* orthorhombic intermetallic Mg3Y2CuAu [Amm2, orthorhombic]: HSE06 volume 23.4 A^3/atom
* orthorhombic lanthanum sesquioxide (La2O3) [Pnma, orthorhombic]: r2SCAN volume 15.8 A^3/atom; vs experiment: La2O3 (Ia-3): volume 18.62 Å³/atom (diffraction)
* hexagonal niobium(IV) selenide (NbSe2) [P63/mmc, hexagonal]: r2SCAN-L mean density of states in a window of roughly ±0.4 eV centred on EF 0.635 states/eV per atom
* tetragonal lanthanum gallium antimonide LaGa2Sb [P4/mmm, tetragonal]: SevenNet-l3i5 (machine-learned potential) GH 19.44 GPa, E_Hill 52.10 GPa, elastic stiffness c11 75.02 GPa, elastic stiffness c12 48.90 GPa, elastic stiffness c13 42.47 GPa, elastic stiffness c33 71.87 GPa
* tetragonal intermetallic RuRh2In3 [I4/mmm, tetragonal]: PET-MAD-S 1.6 (machine-learned potential) volume 16.5 A^3/atom
* LiCdBN2 [I-4m2]: HSEsol bulk modulus B0 88 GPa
* tetragonal phosphorus(V) chloride (PCl5) [P4/nmm, tetragonal]: rev-vdW-DF2 volume 26.8 A^3/atom
* Li3UO4 [I4/mmm]: mBEEF net magnetic moment μ 0.12 μ_B/atom
* orthorhombic intermetallic Ni3Fe3Cu2 [Cmmm, orthorhombic]: PBEsol volume 11.0 A^3/atom
* hexagonal titanium nickel germanide TiNi3Ge2 [P63/mmc, hexagonal]: PET-OMat-S (machine-learned potential) volume 12.9 A^3/atom
* rhombohedral strontium scandium sulfide SrScS2 [R-3m, rhombohedral]: PBEsol elastic stiffness c13 54.90 GPa, elastic stiffness c33 136.2 GPa, elastic stiffness c44 68.61 GPa, VRH Poisson's ratio 0.233, longitudinal sound velocity vl (polycrystalline) 6.111 km/s, polycrystalline transverse sound velocity 3.605 km/s
* tetragonal intermetallic NaSr3Pd [I4mm, tetragonal]: AM05 ΔHf -0.15 eV/atom
* Li2CdSiS2Se2 [Fmm2]: MACE-MPA-0 (machine-learned potential) GH 17.09 GPa, E_Hill 44.16 GPa, VRH Poisson's ratio 0.292, longitudinal sound velocity vl (polycrystalline) 4.117 km/s, polycrystalline transverse sound velocity 2.232 km/s, Debye characteristic temperature from elastic data 261.6 K
* tetragonal LaMnNP [P4/nmm, tetragonal]: r2SCAN (remark: doubtful; without LO-TO splitting) maximum zone-center phonon frequency (no LO-TO splitting) 721 1/cm
* rhombohedral lithium hexafluoroplumbate(IV) (Li2PbF6) [R3, rhombohedral]: PBEsol elastic stiffness c33 47.36 GPa, elastic stiffness c44 16.15 GPa, VRH Poisson's ratio 0.257, longitudinal sound velocity vl (polycrystalline) 3.338 km/s, polycrystalline transverse sound velocity 1.909 km/s, Debye characteristic temperature from elastic data 271.7 K
* tetragonal intermetallic Fe5Co2Sn [I4/mmm, tetragonal]: r2SCAN calculated E_gap 0.00 eV
* rhombohedral yttrium oxide iodide (YOI) [R-3m, rhombohedral], (0001) in-plane biaxial strain of +2.4%: r2SCAN+D3(BJ) (0001) out-of-plane strain -1.232 %
* hexagonal intermetallic In3Sn [P63/mmc, hexagonal]: revTPSS calculated E_gap 0.00 eV; vs experiment: In3Sn (I4/mmm): band gap 0 eV (a metal, no gap)
* triclinic iridium rhodium selenide Ir2RhSe8 [P-1, triclinic]: PBEsol mean density of states in a window of roughly ±0.4 eV centred on EF 0.352 states/eV per atom
* monoclinic Si3Ge4 [C2/m, monoclinic], at 4 GPa: PBEsol volume 20.7 A^3/atom
* tetragonal intermetallic CrMnPt4Al2 [P4mm, tetragonal]: PBEsol mean density of states in a window of roughly ±0.4 eV centred on EF 0.516 states/eV per atom, largest local magnetic moment (spin contribution) 3.634 μB
* hexagonal Ti4SnC2Se [P-6m2, hexagonal]: PET-MAD-S 1.6 (machine-learned potential) volume 14.2 A^3/atom
* CoZr4N5 [I4/m], spins alternating (101) planes: HSE06 calculated E_gap 0.00 eV
* orthorhombic zirconium cobalt nickel silicide Zr2Co3NiSi4 [C222, orthorhombic]: r2SCAN theoretical density 6.579 g/cc, mean NN distance 2.359 Å, a-axis length 5.273 Å, b lattice parameter 9.632 Å, c 5.271 Å, ⟨d⟩ from the Zr site to its 16 NNs 2.965 Å
* trigonal copper scandium aluminum oxide CuSc2AlO5 [P3m1, trigonal]: r2SCAN+rVV10 calculated E_gap 0.33 eV
* triclinic C11H20N2O3 [P1, triclinic]: optB88-vdW calculated direct gap Eg,dir 4.944 eV
* orthorhombic intermetallic Hf5Co [Cmmm, orthorhombic]: r2SCAN (remark: doubtful: it includes the strain energy of another functional's geometry) ΔHf 0.14 eV/atom
* BeCd2S2Se [I4mm]: vdW-DF3-opt2 (remark: doubtful: it includes the strain energy of another functional's geometry) ΔHf -0.43 eV/atom
* hexagonal barium ruthenium trioxide (BaRuO3) [P63mc, hexagonal], (10-10) in-plane biaxial strain of -1.5%: PBEsol volume 13.9 A^3/atom; vs experiment: unstrained BaRuO3 (R-3m): volume 13.78 Å³/atom (diffraction)
* monoclinic scandium gallium aluminum nitride Sc3GaAl2N6 [Cm, monoclinic], +0.8% axial strain in the [001] direction: HSE06 calculated direct gap Eg,dir 3.883 eV
* fergusonite gadolinium orthoniobate, (001) in-plane biaxial strain of +3%: PBEsol longest O bond length in the first coordination shell 1.889 Å, (001) out-of-plane strain -2.856 %
* Hf6RhSn2 [P-62m]: mTASK mean density of states in a window of roughly ±0.2 eV centred on EF 0.585 states/eV per atom